r2SCAN meta-GGA gives face-centered cubic titanium a V/N of 17.3 A^3/atom. When Ti (P63/mmc) is measured, the volume is 17.66 Å³/atom (diffraction).

PET-OMAD-S (machine-learned potential) predicts that tetragonal B4C4ScSr [P4/m] has a bulk modulus K of 158 GPa.

MACE-MPA-0 (machine-learned potential) predicts that cubic NiV2 [Fm-3m] has an elastic tensor component C11 of 125.9 GPa, an elastic tensor component C12 of 126.3 GPa and an elastic tensor component C44 of -0.05 GPa.

r2SCAN meta-GGA gives tetragonal Ge3IrLa [I4mm] (under biaxial strain of +1% in the (001) plane) a V/N of 20.2 A^3/atom.

DFT-LDA gives orthorhombic B2In2N3P [Pmm2] (at 2 GPa) a computed smallest valence-to-conduction band gap at the same k-point of 0.416 eV.

r2SCAN meta-GGA predicts that tetragonal N2WZr [P4/mmm] has a density of states within about 0.2 eV of the Fermi energy of 0.489 states/eV per atom and an average band velocity magnitude at EF of 6.197 10⁵ m/s.

r2SCAN meta-GGA predicts that orthorhombic AlSi2Y2 [Immm] has a V/N of 20.3 A^3/atom. Experimentally, it has a volume of 20.17 Å³/atom (diffraction).

GGA-PBE gives WTiO4 [Cmmm] a ΔHf of -2.42 eV/atom.